{"formula": "rutile HfO2", "xc": "DFT-r2SCAN", "computed band gap [eV]": 4.44, "expt.": "HfO2 (P21/c): band gap = 5.9 eV"}
{"formula": "InAl2Sb3", "sg": "P3m1", "xc": "DFT-PBEsol", "V/N [A^3/atom]": 31.0}
{"formula": "LiPd", "sg": "R-3m", "xc": "WC", "formation energy per atom [eV atom⁻¹]": -0.41}
{"formula": "Pb2ZrTiS6", "sg": "Amm2", "xc": "rSCAN", "directionally averaged hole effective mass (harmonic mean) [mₑ]": 0.620}
{"formula": "CrTiZrN3", "sg": "Imm2", "case": "(001) in-plane biaxial strain of +1%, no out-of-plane cell relaxation", "xc": "DFT-PBE", "density of states within about 0.2 eV of the Fermi energy [states/eV per atom]": 0.357, "DOS spin polarization near EF [%]": -19.23, "maximum local spin moment [μB]": 2.178, "strain energy [meV atom⁻¹]": 3.504, "⟨σ∥⟩ (tension positive) [GPa]": 5.540}
{"formula": "Fe6PtNi", "sg": "P4/mmm", "xc": "EAM (force field)", "remark": "doubtful: it relaxed to a cell whose proportions differ from the given one's by over 8%", "V/N [A^3/atom]": 11.5}
{"formula": "antifluorite Rh2P", "xc": "DFT-r2SCAN", "ρ [g/cm^3]": 9.408, "mean NN distance [Å]": 2.385, "cell parameter a [Å]": 5.509, "average distance from the P site to its 8 nearest neighbors [Å]": 2.385, "expt.": "density = 9.367 g/cm³ (x-ray), a = 5.51 Å (fluorite type)"}
{"formula": "Cs2TlBiBr6", "sg": "Fm-3m", "case": "+1.5% biaxial strain in the (001) plane, other dimensions held", "xc": "PET-OMat-S (machine-learned potential)", "strain energy [meV atom⁻¹]": 2.067, "⟨σ∥⟩ (tension positive) [GPa]": 0.475}
{"formula": "InGa3Te4", "sg": "P3m1", "xc": "SevenNet-l3i5+D3(BJ) (machine-learned potential)", "formation energy per atom [eV atom⁻¹]": -0.29}
{"formula": "HfTaSSe3", "case": "sheet", "xc": "AM05", "electron work function [eV]": 4.87}
{"formula": "SiAl5", "sg": "C2/m", "xc": "optB88-vdW", "remark": "doubtful", "density of states within about 0.2 eV of the Fermi energy [states/eV per atom]": 0.374}
{"formula": "Pb4SSe3", "sg": "Pm", "case": "under 6 GPa pressure", "xc": "optB88-vdW", "V/N [A^3/atom]": 26.5}
{"formula": "TaNbC2", "sg": "C2/m", "case": "-0.8% uniaxial strain along [001]", "xc": "DFT-PBEsol", "V/N [A^3/atom]": 10.9}
{"formula": "AgInCuSn", "sg": "Pm", "case": "+2.4% biaxial strain in the (001) plane, other dimensions held", "xc": "DFT-PBEsol", "remark": "doubtful", "strain energy [meV atom⁻¹]": 8.251, "⟨σ∥⟩ (tension positive) [GPa]": 3.914}
{"formula": "Ag2CuSn", "sg": "P21/m", "xc": "SCAN", "density of states within about 0.2 eV of the Fermi energy [states/eV per atom]": 0.244}
{"formula": "Ag5CuSn2", "sg": "Pmm2", "xc": "PET-OMat-S (machine-learned potential)", "formation energy per atom [eV atom⁻¹]": 0.01}
{"formula": "HfMoPb2S4", "sg": "P-6m2", "case": "+4.5% uniaxial strain along [1-100], other dimensions held", "xc": "optB88-vdW", "density of states within about 0.2 eV of the Fermi energy [states/eV per atom]": 0.646, "strain energy [meV atom⁻¹]": 17.14, "uniaxial stress σ (positive in tension) [GPa]": 4.906}
{"formula": "LaTa3O9", "sg": "C2/m", "case": "+2% axial strain in the [010] direction", "xc": "SevenNet-0 (machine-learned potential)", "V/N [A^3/atom]": 14.5, "expt.": "unstrained LaTa3O9 (Pnma): volume = 12.11 Å³/atom (diffraction)"}
{"formula": "TiCrC2", "sg": "P4/mmm", "xc": "DFT-PBE", "remark": "not the ground state", "ρ [g/cm^3]": 5.478, "mean NN distance [Å]": 2.083, "cell parameter a [Å]": 3.002, "c-axis lattice parameter [Å]": 4.166, "average distance from the Cr site to its 6 nearest neighbors [Å]": 2.110}
{"formula": "Hf2CoNi3Si4", "sg": "C222", "case": "-0.75% biaxial strain in the (001) plane", "xc": "DFT-PBE", "density of states within about 0.2 eV of the Fermi energy [states/eV per atom]": 0.541, "DOS spin polarization near EF [%]": 1.90, "maximum local spin moment [μB]": 0.582, "strain energy [meV atom⁻¹]": 1.684, "⟨σ∥⟩ (tension positive) [GPa]": -2.463}
{"formula": "Mn3PtN", "sg": "R-3m", "case": "at 8 GPa", "xc": "DFT (LDA)", "density of states within about 0.4 eV of the Fermi energy [states/eV per atom]": 1.278, "maximum local spin moment [μB]": 0.000}
{"formula": "Au3PdSn4", "sg": "P2/m", "case": "+2% uniaxial strain along [100]", "xc": "DFT-PBE", "computed band gap [eV]": 0.00}
{"formula": "Ti2HfCN2", "sg": "Imm2", "xc": "DFT-PBE", "density of states within about 0.2 eV of the Fermi energy [states/eV per atom]": 0.363}
{"formula": "FeCuO4", "sg": "Amm2", "xc": "rev-vdW-DF2", "cell parameter a [Å]": 3.884, "b-axis lattice constant [Å]": 2.817, "c-axis lattice parameter [Å]": 10.68, "ρ [g/cm^3]": 5.213, "mean NN distance [Å]": 1.876}